Calculated properties

PET-OMat-S (machine-learned potential) gives Nb2AsP [Cm] (remark: without LO-TO splitting) a highest phonon wavenumber at q = 0 (without LO–TO splitting) of 388 1/cm.

GGA-PBE gives ZrTaNb2N4 [R-3m] (under 12 GPa) a N(E) within ~0.2 eV of E_F of 0.375 states/eV per atom.

r²SCAN gives Pb2Si2CGe3 [Pm] a N(E) within ~0.2 eV of E_F of 0.101 states/eV per atom.

r²SCAN predicts that cesium hexaiodostannate double perovskite (-2% [001] uniaxial strain) has a mass density of 4.609 g/cm^3, a mean NN distance of 3.167 angstrom, a d_min(I–first shell) of 2.876 angstrom, a longest I bond length in the first coordination shell of 2.888 angstrom and a mean transverse normal strain of 0.784 %.

GGA-PBEsol gives Sc4GaN5 [R-3m] (remark: doubtful: the gap is so narrow that the bands may be inverted) an electron band mass of 0.29 m₀.

RPBE predicts that TiRuNiPt [P4mm] (remark: doubtful: it includes the strain energy of another functional's geometry) has an E_form of -0.26 eV per atom.

GGA-PBE gives HgZnSTe [Pmm2] (+0.8% (001) biaxial strain) (remark: without LO-TO splitting) a highest phonon wavenumber at q = 0 (without LO–TO splitting) of 221 1/cm.

HSE03 predicts that tetragonal PTO ((001)-plane biaxial strain: +1.6%, cell clamped out of plane) has a calculated energy band gap of 2.70 eV.

GGA-PBE predicts that Ge3Si3N8 [P-6] has an electron band mass of 0.36 m₀.

EAM (force field) gives L12 PtCu3 (remark: without LO-TO splitting) a highest phonon wavenumber at q = 0 (without LO–TO splitting) of 272 1/cm.

GGA-PBEsol gives Zn6S2Se3Te [P3m1] (shear strain of +4.5% between the [0001] and [1-100] directions) an energy relative to the unstrained structure of 3.250 meV atom⁻¹ and a stress in shear of 1.034 GPa.

r²SCAN+rVV10 predicts that CdI2-type hafnium diselenide (-1.5% (0001) biaxial strain) has a calculated smallest direct gap of 1.726 eV. When unstrained HfSe2 (1T, P-3m1) is measured, the smallest direct gap is 2.02 eV (reflectivity).

GGA-PBE gives InGaAlP3 [P3m1] a calculated energy band gap of 0.98 eV.

GGA-PBE predicts that Zr2Ge2TeO [P4mm] (at 2.5 GPa) has a calculated energy band gap of 0.00 eV.

LCBOP (force field) predicts that hexagonal diamond (carbon) (+1% (0001) biaxial strain) (remark: without LO-TO splitting) has a highest phonon wavenumber at q = 0 (without LO–TO splitting) of 1292 1/cm. When unstrained C (diamond, Fd-3m) is measured, the highest zone-centre phonon is 1332 cm⁻¹ (single crystal, T2g, Raman).

SevenNet-0+D3(BJ) (machine-learned potential) gives RbLuSe2 [R-3m] (-1.5% [0001] uniaxial strain) (remark: without LO-TO splitting) a highest phonon wavenumber at q = 0 (without LO–TO splitting) of 167 1/cm.

MACE-MPA-0 (machine-learned potential) gives BaMn2Sb2 [I4/mmm] (-2.4% [110] uniaxial strain) (remark: not the ground state) a cell volume per atom of 26.0 A^3/atom.

MACE-MPA-0+D3(BJ) (machine-learned potential) gives K2ClBr [R-3m] ((0001)-plane biaxial strain: -3%, cell clamped out of plane) an energy relative to the unstrained structure of 7.443 meV atom⁻¹ and a mean biaxial stress (tension positive) of -1.276 GPa.

PET-OMat-S+D3(BJ) (machine-learned potential) gives CsKGe2Cl6 [P4/mmm] a lowest Γ-point phonon frequency excluding acoustic modes (imaginary reported as negative) of -108.7 1/cm.

MACE-MPA-0 (machine-learned potential) gives Ni3Fe [C2/m] (-0.5% (001) biaxial strain) an energy relative to the unstrained structure of 0.510 meV atom⁻¹ and a mean biaxial stress (tension positive) of -1.480 GPa.

EAM (force field) gives B2 NiAl [Pm-3m] (-0.8% uniaxial strain along [001]) an energy relative to the unstrained structure of 0.169 meV atom⁻¹ and a uniaxial stress (tension positive) of -0.618 GPa.

GGA-PBE gives Pb2GaVO6 [P4/mmm] (under 4 GPa) a N(E) within ~0.2 eV of E_F of 0.049 states/eV per atom.

rev-vdW-DF2 predicts that SnGeSeTe [Pm] (remark: doubtful) has an electron band mass of 0.23 m₀.

PBE+U gives EuSrO2 [P4/mmm] a magnetic moment of 1.75 μ_B/atom.

PW91 gives GaAlO3 [R3c] an E_form of -2.45 eV per atom.

GGA-PBE predicts that VNiSi [F-43m] has a N(E) within ~0.2 eV of E_F of 1.307 states/eV per atom, a Fermi-surface average of v_F of 1.435 10⁵ m/s, a DOS spin polarization near E_F of 79.73 % and a largest single-site spin moment (m_max) of 0.710 μB.

revPBE predicts that iridium diselenide [P42/mnm] has a cell volume per atom of 22.0 A^3/atom. When IrSe2 (Pnma) is measured, the volume is 19.35 Å³/atom (diffraction).

HSE06@PBE predicts that BaPbHf2O6 [P4/mmm] has a calculated smallest direct gap of 4.969 eV.

AM05 gives BeCd2HgTe4 [Pm] ((010)-plane biaxial strain: +1.5%, cell clamped out of plane) an electron band mass of 0.06 m₀.

MACE-MPA-0 (machine-learned potential) gives Pb2SbTaO6 [P4/mmm] an E_form of -1.78 eV per atom.

GW (G0W0@PBE) predicts that Cs2Ge2Cl3Br3 [Cm] (under 0.5 GPa) has a calculated energy band gap of 1.26 eV.

GGA-PBE predicts that Na3BiSe3 [P213] (under 1 GPa) has an electron band mass of 0.86 m₀.